Crystal; Symmetry; System; observed; Theory; Result
NiCu₂Al₃; P4/mmm, No. 123; -; -; PET-OMat-S (machine-learned potential); cell volume per atom 13 Å^3/atom
ThNi₂P₂; P4/nmm, No. 129; -; a = 4.085, c = 9.08 Å (Guinier X-ray powder diffraction); r2SCAN; "lattice constant a 4.107 Å; unit-cell edge length c 8.957 Å; crystallographic density Dx 9.044 g/cm^3; average nearest-neighbour interatomic distance 2.454 Å; shortest bond length from P to its first coordination sphere 2.278 Å; maximum first-shell bond length around phosphorus 2.351 Å"
InTe (indium(II) telluride); R3m, No. 160; under biaxial strain of +1.2% in the (0001) plane; unstrained InTe (tetragonal, I4/mcm): density = 6.29 g/cm³; PBE+D3(BJ); "lattice constant a 4.360 Å; unit-cell edge length c 25.70 Å; crystallographic density Dx 5.708 g/cm^3; average nearest-neighbour interatomic distance 2.823 Å; shortest bond length from Te to its first coordination sphere 2.862 Å; maximum first-shell bond length around tellurium 2.866 Å"
wurtzite copper(I) hydride; -; -; -; HSE06; calculated Eg 1.6 eV
ZrSi₇C₈; P3m1, No. 156; -; -; revPBE; calculated Eg 0.7 eV
Mo (molybdenum); -; -; -; r2SCAN; "electronic density of states near the Fermi level (within about 0.2 eV) 0.568 states/eV per atom; average band velocity magnitude at EF 8.217 10⁵ m/s"
4H-zinc(II) sulfide; -; under biaxial strain of +2.4% in the (0001) plane; unstrained ZnS (4-layer polytype, P63mc): volume = 19.81 Å³/atom (diffraction); SevenNet-0 (machine-learned potential); cell volume per atom 21 Å^3/atom
WP (tungsten monophosphide); P6̄m2, No. 187; -; WP (Pnma): volume = 14.39 Å³/atom (diffraction); MACE-MPA-0 (machine-learned potential); cell volume per atom 14 Å^3/atom